DFT results

| formula | space group | case | functional | result | measured |
|---|---|---|---|---|---|
| Sr2PdAl2Ga | P-6m2 | - | OFR2 | theoretical E_gap 0.00 eV | - |
| Ra4AsP3H4 | R3m | - | TM | volume per atom 26.6 Å3/atom | - |
| Ni2AuSn | I4/mmm | - | PET-OMat-S (machine-learned potential) | K0 145 GPa | - |
| Ba3Mg2As4 | C2/m | - | DFT-PBEsol | volume per atom 28.7 Å3/atom | - |
| Mg2LaTaO6 | C2/m | - | DFT (LDA) | formation energy from the elements -3.20 eV/atom | - |
| Ga3BN2P2 | P-4m2 | - | LAK | formation energy from the elements -0.41 eV/atom | - |
| YPt2Cu | I4/mmm | - | DFT-PBEsol | bulk resistivity at room temperature 9.9 μΩ cm | - |
| TiIr | Cmmm | ε_biax = -1.5% in the (001) plane | DFT-HSE06 | volume per atom 14.4 Å3/atom | unstrained TiIr (P4/mmm): volume = 14.74 Å³/atom (diffraction) |
| InAl4P3Bi2 | R3m | - | DFT-PBEsol | wavenumber of the lowest-lying optical phonon at the Brillouin zone centre (negative if imaginary) 26.28 cm-1; Tr(κL)/3 at 300 K 8.543 W m-1 K-1; lattice thermal conductivity perpendicular to the c axis at 300 K 11.14 W m-1 K-1; directionally averaged lattice thermal conductivity at 300 K without isotope scattering 8.546 W m-1 K-1 | - |
| Sr4CdSnP2As2 | Pm | - | optB88-vdW | theoretical E_gap 0.63 eV | - |
| SrPb4Se4S | Immm | - | DFT-HSE06 | theoretical E_gap 1.39 eV | - |
| Ga3AlP2As2 | Fmm2 | strained +5.4% in shear between [010] and [001] | DFT-PBEsol | theoretical smallest direct gap 1.040 eV | - |
| SrYZn | I4/mmm | - | DFT-PBEsol | density of states within about 0.2 eV of the Fermi energy 1.512 states/eV per atom; polycrystalline shear modulus in the Voigt-Reuss-Hill approximation 12.75 GPa; aggregate Young's modulus Y (VRH) 33.66 GPa; C11 46.07 GPa; C12 23.77 GPa; C13 22.83 GPa | - |
| BaCdPt2Al | I-4m2 | - | HSEsol | K0 92 GPa | - |
| MgNi | P4/mmm | - | DFT-PBEsol | volume per atom 13.6 Å3/atom | - |
| Mg2AgInS4 | I-42m | - | DFT (LDA) | electron effective mass 0.18 mₑ | - |